Computed values

YP [Cmcm] by WC → volume per atom 21.1 Å³ per atom; vs experimental value: YP (Fm-3m): volume = 22.69 Å³/atom (diffraction)
Ag$_3$Zn$_6$Ga$_2$BO$_{12}$ [I222], +2.25% biaxial strain in (010), no Poisson relaxation by CHGNet 0.3.0 (machine-learned potential) → ΔE vs. the undeformed cell 9.798 meV atom⁻¹, direction-averaged in-plane stress σ$_{ip}$ (positive for tension) 5.367 GPa